{"compound": "TiNb₃Te₃I₅", "space_group": "#8", "method": "r2SCAN+rVV10", "compression modulus [GPa]": 28}
{"compound": "AgHg₃", "space_group": "#221", "method": "r2SCAN", "theoretical energy band gap [eV]": 0.0}
{"compound": "Cd₂AuGaTe₄", "space_group": "#121", "system": "temperature: 600, bands: hse06, carriers: holes, doping: 19", "method": "AMSET without the carriers' screening of phonons (r2SCAN's bands fitted to HSE06's, with spin-orbit coupling)", "μh (AMSET, 600 K) [cm² V⁻¹ s⁻¹]": 39, "μh (AMSET, 600 K, second-best axis) [cm² V⁻¹ s⁻¹]": 36, "POP share of the total hole scattering rate at 600 K (pure crystal) [%]": 93, "polar optical phonon scattering rate of holes in the pure crystal at 600 K [per ps]": 83.8, "μp from AMSET at 600 K and 10¹⁹ holes/cm³ [cm² V⁻¹ s⁻¹]": 33, "AMSET electrical conductivity at 600 K for a hole concentration of 10¹⁹ cm⁻³ [S/cm]": 53}
{"compound": "BaFe₂O₄", "space_group": "#36", "method": "r2SCAN+U", "compression modulus [GPa]": 73}
{"compound": "BaSrAu3", "space_group": "Cmcm", "method": "r2SCAN", "crystallographic density Dx [g/cm^3]": 9.35, "decomposition energy (negative if stable) [meV atom⁻¹]": 6, "energy of cohesion [eV per atom]": 3.64, "D(EF) [per eV per atom]": 0.41}
{"compound": "K₃CuO₃", "space_group": "#14", "system": "temperature: 300", "method": "Boltzmann equation in PET-MAD, on a structure that the potential relaxed and DFT didn't", "directionally averaged lattice contribution to the thermal conductivity at 300 K (MLFF + BTE) [W/m-K]": 1.19, "lattice thermal conductivity (LTC) along the highest-LTC direction, MLFF-based BTE, 300 K [W/m-K]": 1.41, "smallest principal value of the MLIP-based BTE lattice thermal conductivity tensor at 300 K [W/m-K]": 0.93, "ratio of largest to smallest principal lattice thermal conductivity at 300 K from the phonon Boltzmann equation with a machine-learnt potential": 1.53, "Tr(κL)/3 of the isotope-pure crystal at 300 K from the phonon Boltzmann equation with an ML interatomic potential [W/m-K]": 1.19, "average phonon linewidth as a percentage of frequency at 300 K from a BTE calculation with a machine learning potential (MLP) [%]": 5.24}
{"compound": "BaSe₂", "space_group": "#15", "method": "r2SCAN+rVV10", "cell volume per atom [Å^3/atom]": 33, "observed": "volume = 33.10 Å³/atom (diffraction)"}
{"compound": "Pb₄Cu₂Se₄S", "space_group": "#8", "system": "nonmagnetic calculation", "method": "r2SCAN", "cell volume per atom [Å^3/atom]": 26}
{"compound": "Sc₃C₄", "space_group": "#63", "system": "spin-orbit: if heavy", "method": "anisotropic Eliashberg theory in r2SCAN", "superconducting transition temperature from anisotropic Eliashberg theory in r2SCAN, including any correction for spin-orbit coupling [K]": 0.0}
{"compound": "V₂WO₈", "space_group": "#19", "method": "r2SCAN+U", "compression modulus [GPa]": 39}
{"compound": "stage-1 LiC₆", "method": "r2SCAN+rVV10", "crystallographic density Dx [g/cm^3]": 2.26, "decomposition energy (negative if stable) [meV atom⁻¹]": 0, "energy of cohesion [eV per atom]": 6.87, "D(EF) [per eV per atom]": 0.15}
{"compound": "ZnRh₂Te₄", "space_group": "#227", "method": "r2SCAN+rVV10", "crystallographic density Dx [g/cm^3]": 7.46, "decomposition energy (negative if stable) [meV atom⁻¹]": 52, "energy of cohesion [eV per atom]": 3.77}
{"compound": "ZnBe₃Se₄", "space_group": "#215", "method": "a model fitted to full electron-phonon transport (PBEsol, on bands fitted to HSE06's, with spin-orbit coupling)", "peak directionally averaged thermoelectric power factor for holes, predicted by a model fit to full matrix elements [μW/(cm K²)]": 14}
{"compound": "Ti₃SnO₇", "space_group": "#11", "system": "(110) facet", "method": "r2SCAN", "surface energy per unit area [J/m^2]": 0.6}
{"compound": "CuBe₂AlTe₄", "space_group": "#121", "system": "(110) facet", "method": "r2SCAN+rVV10", "surface energy per unit area [J/m^2]": 0.6}
{"compound": "BaLuYTiO₆", "space_group": "#7", "method": "HSE06", "theoretical energy band gap [eV]": 4.8}
{"compound": "FeVO₄", "space_group": "#2", "method": "r2SCAN+U", "crystallographic density Dx [g/cm^3]": 4.73, "decomposition energy (negative if stable) [meV atom⁻¹]": 31, "observed": "FeVO4 (phase not stated): density = 3.65 g/cm³ (crystalline phase)"}
{"compound": "MgBr₂·6H₂O", "space_group": "#12", "method": "HSE06", "theoretical minimum direct band gap [eV]": 5.64}
{"compound": "NiNbSbO₆", "space_group": "#113", "method": "r2SCAN+U, with HSE06's ε∞", "highest zone-centre phonon wavenumber with the longitudinal-optical (LO) correction [1/cm]": 888}
{"compound": "ThB₄", "space_group": "#127", "system": "spin-orbit: if heavy", "method": "the Boltzmann equation for a metal (r2SCAN, scaled by Ziman's formula, with PBEsol's spin-orbit correction)", "phonon-limited resistivity at 77 K from the Ziman formula (r2SCAN, including any spin-orbit correction) [μΩ cm]": 0.78}
{"compound": "La₃S₄", "space_group": "#65", "system": "spin-orbit: if heavy", "method": "phonons alone in r2SCAN, at 300 K", "phonon-limited electrical resistivity at 300 K [μΩ cm]": 45.35, "electron MFP at 300 K (r²SCAN, incl. SOC correction if any) [nm]": 7.4, "observed": "La3S4 (cubic, I-43d): resistivity = 350 μΩ cm (300 K)"}
{"compound": "CsNaFe₄As₄", "space_group": "#123", "method": "r2SCAN", "width of the hyperbolic energy window [eV]": 0.32, "chroma √(a*² + b*²)": 6, "color coordinate L*": 62, "color coordinate a*": 4, "CIE 1976 colour parameter b*": -5, "lowest plasma energy Ep over electric-field directions [eV]": 0.20}
{"compound": "ScOI", "space_group": "#12", "method": "HSE06", "theoretical energy band gap [eV]": 3.1}
{"compound": "InAl4N5", "space_group": "I-4", "system": "temperature: 300", "method": "Boltzmann equation in PET-MAD, on a structure that the potential relaxed and DFT didn't", "directionally averaged lattice contribution to the thermal conductivity at 300 K (MLFF + BTE) [W/m-K]": 71.23, "lattice thermal conductivity (LTC) along the highest-LTC direction, MLFF-based BTE, 300 K [W/m-K]": 72.88, "smallest principal value of the MLIP-based BTE lattice thermal conductivity tensor at 300 K [W/m-K]": 67.91, "ratio of largest to smallest principal lattice thermal conductivity at 300 K from the phonon Boltzmann equation with a machine-learnt potential": 1.07, "Tr(κL)/3 of the isotope-pure crystal at 300 K from the phonon Boltzmann equation with an ML interatomic potential [W/m-K]": 71.43, "average phonon linewidth as a percentage of frequency at 300 K from a BTE calculation with a machine learning potential (MLP) [%]": 0.30}